Computed values

hybrid DFT (HSE06) gives orthorhombic AgAsS (space group #62) a calculated energy band gap of 0.60 eV.
r²SCAN+U gives rhombohedral ZnNi(BO3)2 (space group #148) a calculated energy band gap of 1.56 eV.
r²SCAN+U gives tetragonal PbVO3 (space group #87) a calculated energy band gap of 1.47 eV.
HSEsol gives BaYZrN3 (space group C2/c) a calculated energy band gap of 2.43 eV.
hybrid DFT (HSE06) predicts that monoclinic Na2LaAg(BO3)2 (space group #14) has a calculated energy band gap of 4.59 eV.
hybrid DFT (HSE06) gives monoclinic NiPdS3 (space group #11) a calculated energy band gap of 1.37 eV.
hybrid DFT (HSE06) gives tetragonal Ag2MgGeTe4 (space group #82) a calculated energy band gap of 1.09 eV.
DD-r²SCANH with spin-orbit coupling predicts that tetragonal ordered RbTa0.5Nb0.5O3 (space group #107) has a calculated energy band gap of 3.89 eV.
hybrid DFT (HSE06) predicts that MoO3 (space group P21) has a calculated energy band gap of 2.81 eV. As measured, MoO3 (Pnma) has a band gap of 2.8 eV (powder, diffuse reflectance).
DD-RSH-CAM with spin-orbit coupling gives In4SeS3 (space group R3m) a calculated energy band gap of 1.87 eV.
DFT (r2SCAN) gives monoclinic KNa5AlAs3 (space group #12) a calculated energy band gap of 1.15 eV.
DFT (r2SCAN) predicts that orthorhombic Li2CuVSe2S2 (space group #35) has a calculated energy band gap of 1.20 eV.
hybrid DFT (HSE06) predicts that triclinic Tl2MgNiAl10F36 (space group #2) has a calculated energy band gap of 6.57 eV.
hybrid DFT (HSE06) predicts that monoclinic LiSi3As3 (space group #12) has a calculated energy band gap of 2.12 eV.
hybrid DFT (HSE06) predicts that rhombohedral Ba6SrZr(BO3)6 (space group #148) has a calculated energy band gap of 5.88 eV.
hybrid DFT (HSE06) gives YOF (space group P-4) a calculated energy band gap of 6.64 eV. In experiments on YOF (R-3m), the band gap is 7.2 eV (powder).
hybrid DFT (HSE06) predicts that orthorhombic KGaSb4 (space group #62) has a calculated energy band gap of 0.83 eV.
DFT (r2SCAN) gives orthorhombic YBC5 (space group #38) a calculated energy band gap of 0.00 eV.
r²SCANh gives orthorhombic HgGe5Si2SbAs (space group #44) a calculated energy band gap of 0.00 eV.
DD-r²SCANH with spin-orbit coupling gives rhombohedral LiTaO2 (space group #160) a calculated energy band gap of 2.71 eV.
DFT (r2SCAN) predicts that cubic LaRuSn3 (space group #223) has a calculated energy band gap of 0.00 eV. Experimentally, it has a band gap of 0 eV (Pr3Rh4Sn13 type, a metal, no gap).
hybrid DFT (HSE06) gives monoclinic Ga2Se5 (space group #12) a calculated energy band gap of 1.86 eV.
HSEsol predicts that monoclinic CdAlSiAs3 (space group #4) has a calculated energy band gap of 1.90 eV.
r²SCAN+U predicts that orthorhombic CoSnTa2O8 (space group #71) has a calculated energy band gap of 2.34 eV.